Simulation summary

We ran r2SCAN on TaNbO4 in Pmmm, #47 and found that its length of lattice vector a is 2.882 Å, its b-axis length is 7.002 Å, its lattice parameter c is 7.008 Å, its D_calc is 7.935 g cm⁻³, its average nearest-neighbor distance ⟨dNN⟩ is 2.005 Å and its shortest Nb–neighbor distance in the first coordination shell is 1.998 Å. When HfTi3O8 in P2, #3 ((001) biaxial strain, ε = +2.25%) is calculated with PBE, the E_strain is 9.828 meV/atom and the average in-plane stress (σxx + σyy)/2 (tensile > 0) is 6.404 GPa. When hexagonal close-packed Ni is calculated with LDA, the net magnetization is 0.61 μ_B/atom. In the lab, Ni (Fm-3m) shows a saturation moment per atom of 0.6 μB (bulk). When cubic LuH2 is calculated with PBE, the compression modulus is 92 GPa. We ran MACE-MPA-0 (machine-learned potential) on BaPbP in P-6m2, #187 and found that its C11 is 57.14 GPa, its C12 is 65.54 GPa, its C13 is 15.38 GPa, its C33 is 62.06 GPa and its C44 is 14.59 GPa. We ran SevenNet-0 (machine-learned potential) on LiGaSSe in I212121 (remark: without LO-TO splitting) and found that its highest Γ-point phonon frequency is 295 1/cm. We ran MACE-MPA-0 (machine-learned potential) on Sr2ZrRuO6 in I4/m, #87 ((001) biaxial strain, ε = +1.2%) and found that its E_strain is 3.080 meV/atom and its average in-plane stress (σxx + σyy)/2 (tensile > 0) is 3.029 GPa. We ran MACE-MPA-0 (machine-learned potential) on Li2PbSb2O7 in I4/mmm, #139 and found that its isotropic shear modulus μ (Hill approximation) is 68.54 GPa, its polycrystalline Young's modulus (Hill) is 169.9 GPa, its C11 is 241.5 GPa, its C12 is 82.38 GPa, its C13 is 69.63 GPa and its C33 is 117.5 GPa. When BaSrSb4O12 in P2/m, #10 (+2.25% strain along the [100] axis, no transverse cell relaxation) is calculated with HSE06@PBE, the calculated energy band gap is 4.42 eV. We ran r2SCAN on MgLaAlO4 in I4mm, #107 and found that its hole effective mass (harmonic mean over directions) is 1.994 mₑ. We ran PBE+U on CrSbCo2O6 in Cmcm, #63 and found that its net magnetization is 0.50 μ_B/atom. When TaNbO5 in Pmc2_1, #26 is calculated with PBE, the atomic volume is 17.8 Å³/atom. When Cd3MgSe4 in Cmmm, #65 is calculated with PBE+D4, the calculated energy band gap is 0.00 eV. We ran HSE06 on K4Cl3Br in R-3m (+3% biaxial strain in the (0001) plane, other dimensions held) and found that its calculated energy band gap is 5.77 eV. We ran PBEsol on B2 CoFe and found that its atomic volume is 11.0 Å³/atom. Experimentally, it has a volume of 11.66 Å³/atom (diffraction). We ran MACE-MPA-0 (machine-learned potential) on CuNi7 in Fm-3m and found that its atomic volume is 11.0 Å³/atom. We ran PBEsol on CsCl-type TiRu (at a pressure of 7.5 GPa) and found that its atomic volume is 13.7 Å³/atom. When TiRu (Pm-3m) at ambient pressure is measured, the volume is 14.47 Å³/atom (diffraction). We ran PBEsol on Pd2PtNiGe2 in P-6m2 and found that its calculated energy band gap is 0.00 eV. When Ba2TiSbS6 in P-3m1, #164 is calculated with WC, the calculated energy band gap is 0.00 eV. We ran PBE+D3(BJ) on Al4TeSeS2 in P3m1 and found that its C13 is 10.53 GPa, its C33 is 37.09 GPa and its C44 is 9.79 GPa. We ran PBEsol on hcp Cd ((0001) biaxial strain, ε = -4.5%) and found that its average in-plane stress (σxx + σyy)/2 (tensile > 0) is -11.24 GPa. We ran HSE06+D4 on an ultrathin sheet of Bi2Te3 (biaxially strained in plane by +2.25%) and found that its calculated energy band gap is 1.21 eV. When InBiFe2O6 in R3, #146 is calculated with revTPSS, the calculated energy band gap is 0.92 eV. We ran MACE-MPA-0 (machine-learned potential) on V6PtPd in P4/mmm and found that its compression modulus is 201 GPa.